First-principles data

Measurements on Li2O2 (P63/mmc) find an optical gap of 3.0 eV (powder, 295 K, UV/Vis diffuse reflectance). According to GW (G₀W₀@r2SCAN), hexagonal Li2O2 in P63/mmc has a computed smallest direct gap of 6.14 eV, a Z factor at the valence band edge of 0.79 and a CBM quasiparticle weight Z of 0.81. According to r2SCAN+rVV10, Sr3CaPa2P6 in C2/m has an EFG tensor eigenvalue Vzz for Ca of 1.11 ×10²¹ V/m², an electric field gradient asymmetry η at the calcium nucleus of 0.02, a modulus of the calcium nuclear quadrupole coupling e²Qq/h of 1.10 MHz, a highest-frequency Ca NQR line of 0.235 MHz, an EFG tensor eigenvalue Vzz for Pa of 7.48 ×10²¹ V/m² and an electric field gradient asymmetry η at the protactinium nucleus of 0.15. According to r2SCAN, CoPd3 in P4/mmm has an ε″ (interband, 0.5 eV) of 63, an ε″ (interband, 0.75 eV) of 43, an ε″ (interband, 1 eV) of 46, an ε″ (interband, 1.25 eV) of 39, an ε″ (interband, 1.5 eV) of 33 and an ε″ (interband, 2 eV) of 19. According to r2SCAN, Na4PbF6 in Cmcm has an EFG tensor eigenvalue Vzz for Pb of 11.1 ×10²¹ V/m² and an electric field gradient asymmetry η at the lead nucleus of 0.89. Measurements on EuTiO3 (Pm-3m) find a Young's modulus of 280 GPa (from the resonant ultrasound elastic moduli of Li et al.), a density of 6.952 g/cm³ (perovskite type, X-ray cell volume) and a bulk modulus of 180.9 GPa (cubic perovskite, powder, 300 K, high-pressure x-ray diffraction). At the r2SCAN level, perovskite EuTiO3 in Pm-3m shows a shear modulus of 114 GPa, a Young's modulus of elasticity of 287 GPa, a Poisson's ratio of 0.26, a volumetric mass density of 6.94 g cm⁻³, a B of 196 GPa and an A^U of 0.04. At the r2SCAN+rVV10 shifted to the HSE06 gap level, BaVSe3 in P21/m shows a long-wavelength refractive index of 2.99, an ε∞ of 8.95, an index of refraction n for 589 nm light of 3.44, a long-wavelength Δn of 0.448, a refractive-index anisotropy at 589 nm of 0.504 and an absorption threshold for vertical transitions at α = 1 μm⁻¹ of 1.26 eV. At the r2SCAN+U+rVV10 level, Tl3In3CrCl8 in C2/m shows an avg. Bader vol. (Tl) of 32.2 Å³, an avg. Bader vol. (In) of 31.2 Å³, an avg. Bader vol. (Cr) of 12.1 Å³ and an avg. Bader vol. (Cl) of 31.2 Å³. According to r2SCAN+U, GaV2O4 in I41/amd has a volume-normalised absorption cross-section of a small spherical particle in water over 400–700 nm of 1.6 μm²/μm³ and a volume-normalised absorption cross-section of a small spherical particle in water over 700–1350 nm of 2.2 μm²/μm³. According to r2SCAN, ThIrAl in P-62m has a shear modulus of 51.2 GPa, a Young's modulus of elasticity of 137 GPa, a Poisson's ratio of 0.34, a volumetric mass density of 12.1 g cm⁻³, a B of 135 GPa and an A^U of 0.20. According to r2SCAN, TaNi2Pd in I4/mmm has a real part of the dielectric constant at a wavelength of 633 nm of 17 and an Im(ε) at 633 nm of 29. At the HSE06 level, NpBrClF in R3m shows a computed smallest direct gap of 3.54 eV. At the r2SCAN+U+rVV10 level, C7H10CoN2O11 in P-1 shows an E_form of -0.68 eV per atom.